First-principles data

triclinic Al$_5$CoRh$_2$W$_2$ [P$\bar{1}$], P$\bar{1}$ ordering / r²SCAN / density of states within about 0.4 eV of the Fermi level: 0.406 states/eV per atom / energy relative to the C2/m order: 0.605 meV/atom
orthorhombic Ga$_3$PdBa$_2$ [Fmmm] / vdW-DF-C09 / density of states within about 0.4 eV of the Fermi level: 0.688 states/eV per atom
orthorhombic Al$_8$AgNi$_6$Rh [Cmmm] / optB88-vdW / density of states within about 0.4 eV of the Fermi level: 0.395 states/eV per atom
orthorhombic SnIn$_3$Au$_3$Co [Pmm2], ferromagnetic order / LDA / density of states within about 0.4 eV of the Fermi level: 0.562 states/eV per atom / spin polarisation near the Fermi level: -18.86 % / largest spin moment on one atom: 0.540 μB
tetragonal Pd$_4$Mo$_4$VTi$_3$ [I4mm] / GGA-PBEsol / density of states within about 0.4 eV of the Fermi level: 0.670 states/eV per atom
tetragonal BaSb$_4$O$_6$ [P4/mmm] / vdW-DF3-opt2 / density of states within about 0.4 eV of the Fermi level: 0.145 states/eV per atom
trigonal ordered MoPtSe$_{2.5}$Te$_{1.5}$ [P3m1] / OFR2 (remark: doubtful: the average over energy may be far from the value at the Fermi level itself, and can even change the other way) / density of states within about 0.4 eV of the Fermi level: 0.565 states/eV per atom
NiCu10Al3 [P3m1], at 4 GPa / r²SCAN (remark: doubtful) / density of states within about 0.4 eV of the Fermi level: 0.376 states/eV per atom
orthorhombic CrTi$_3$CN [Amm2], moments aligned in the same direction / r²SCAN / density of states within about 0.4 eV of the Fermi level: 0.474 states/eV per atom / spin polarisation near the Fermi level: -3.32 % / largest spin moment on one atom: 1.304 μB
monoclinic ordered Hf$_{0.5}$Ti$_{0.5}$TaO$_4$ [P2/m], at a pressure of 7.5 GPa / r²SCAN / density of states within about 0.4 eV of the Fermi level: 0.297 states/eV per atom / spin polarisation near the Fermi level: 65.20 % / largest spin moment on one atom: 0.867 μB
UAu2 [Cmmm], +3% biaxial strain in the (001) plane / r²SCAN / density of states within about 0.4 eV of the Fermi level: 0.880 states/eV per atom / largest spin moment on one atom: 2.758 μB / energy relative to the unstrained cell: 27.87 meV/atom / mean in-plane stress, positive in tension: 6.932 GPa [experiment: unstrained UAu2 (P6/mmm): ordered moment = 1 μB (for U, 2 K, magnetometry and neutron diffraction)]
tetragonal In$_2$Cd$_2$AuRh [P4/mmm] / HSE / density of states within about 0.4 eV of the Fermi level: 0.395 states/eV per atom
cubic NiCo$_3$Fe$_{12}$ [Pm$\bar{3}$m] / AM05 / density of states within about 0.4 eV of the Fermi level: 0.785 states/eV per atom / spin polarisation near the Fermi level: -24.72 % / largest spin moment on one atom: 2.613 μB
monoclinic MnTaSe$_5$ [P2$_1$/m] / HSE (remark: not the ground state) / density of states within about 0.4 eV of the Fermi level: 0.173 states/eV per atom / spin polarisation near the Fermi level: 63.86 % / largest spin moment on one atom: 4.067 μB
Au5BiO5 [C2/m] / r²SCAN / density of states within about 0.4 eV of the Fermi level: 0.333 states/eV per atom
orthorhombic Ni$_7$Co$_5$ [Cmmm] / GGA-PBEsol / density of states within about 0.4 eV of the Fermi level: 1.158 states/eV per atom / spin polarisation near the Fermi level: -65.31 % / shear modulus (Hill average): 121.2 GPa / Young's modulus (Hill average): 310.7 GPa / largest spin moment on one atom: 1.738 μB / Poisson's ratio (Hill average): 0.281